Computed values

[DFT (PBEsol)] As3La6PSe2 (C2): volume per atom = 27.8 Å³ per atom
[r2SCAN+SOC] Ca6GaInO2 (Fm-3m), under an applied pressure of 1 GPa: volume per atom = 21.9 Å³ per atom
[r2SCAN+rVV10] Zn5S2SeTe2 (Cm), +2% biaxial strain in the (001) plane: volume per atom = 23.7 Å³ per atom
[DFT (r2SCAN)] ZrRuS (F-43m): volume per atom = 17.5 Å³ per atom
[DFT-LDA] Ge3N2 (R-3m): volume per atom = 12.3 Å³ per atom
[DFT-LDA] L12 Pt3Ti (Pm-3m): volume per atom = 14.6 Å³ per atom [experimental value: volume = 14.80 Å³/atom (diffraction)]
[DFT-LDA] LiPF6 (Fm-3m): volume per atom = 11.3 Å³ per atom
[DFT (r2SCAN)] LaYSc2Au4Al4 (C2/m): volume per atom = 20.6 Å³ per atom
[DFT (r2SCAN)] CoMn2 (P-3m1) (remark: doubtful): volume per atom = 12.7 Å³ per atom
[vdW-DF2] CuNb2Sb3 (P-4m2): volume per atom = 22.5 Å³ per atom
[optB86b-vdW] Ca2NiPdZn (Imm2): volume per atom = 19.9 Å³ per atom
[DFT (r2SCAN)] SSe2Te3Zn6 (P1): volume per atom = 24.9 Å³ per atom
[DFT (PBEsol)] GaRu6Sn4Zn (P6/mmm): volume per atom = 18.5 Å³ per atom
[BEEF-vdW] C3Pb3Si2 (Fmm2): volume per atom = 20.7 Å³ per atom
[r2SCAN+D3(BJ)] γ-InSe (R3m): volume per atom = 29.6 Å³ per atom
[DFT (PBEsol)] MgNi2Zr (P4/mmm): volume per atom = 15.3 Å³ per atom
[DFT (PBEsol)] AgCsMgS2 (Cmme): volume per atom = 26.5 Å³ per atom
[DFT (r2SCAN)] B4Ga3P7 (I-4m2), under an applied pressure of 3 GPa: volume per atom = 14.7 Å³ per atom
[DFT (PBEsol)] CNTaZr2 (C2): volume per atom = 13.7 Å³ per atom
[HISS] MgPt2Y (Fm-3m): volume per atom = 18.7 Å³ per atom
[WC] pentalithium aluminate (P2/m): volume per atom = 8.0 Å³ per atom [experimental value: Li5AlO4 (Pmmn): volume = 9.36 Å³/atom (diffraction)]
[hybrid DFT (HSE06)] CrK3Mo2O6 (C2/m) (remark: not the ground state; doubtful: the cell isn't fully relaxed): volume per atom = 12.6 Å³ per atom
[DFT (PBEsol)] Sc3Te (Cmcm): volume per atom = 22.8 Å³ per atom
[HSEsol] LaPt3Zn2 (P6/mmm): volume per atom = 17.6 Å³ per atom
[DFT (r2SCAN)] bismuth oxysulphide (Pnnm): volume per atom = 18.1 Å³ per atom
[DFT (PBEsol)] K6O2Se (P-31m): volume per atom = 31.3 Å³ per atom
[DFT (r2SCAN)] AlIn2P3 (C2221): volume per atom = 23.8 Å³ per atom
[OFR2] Ag2Au (I4/mmm): volume per atom = 16.9 Å³ per atom
[PET-OMAD-S (machine-learned potential)] MgO (Fm-3m), +1.6% uniaxial strain along [110]: volume per atom = 9.5 Å³ per atom [experimental value: unstrained MgO (Fm-3m): volume = 9.34 Å³/atom (diffraction)]
[optB88-vdW] Ag2AuRbS2 (C2/m), -1.6% equibiaxial strain in (010) (remark: doubtful: it relaxed to a cell whose proportions differ from the given one's by over 8%): volume per atom = 27.0 Å³ per atom
[DFT (PBEsol)] SbSrZn (C2/m): volume per atom = 28.5 Å³ per atom
[AM05] ordered Ta0.5Nb0.5Ru3 (P4/mmm): volume per atom = 14.2 Å³ per atom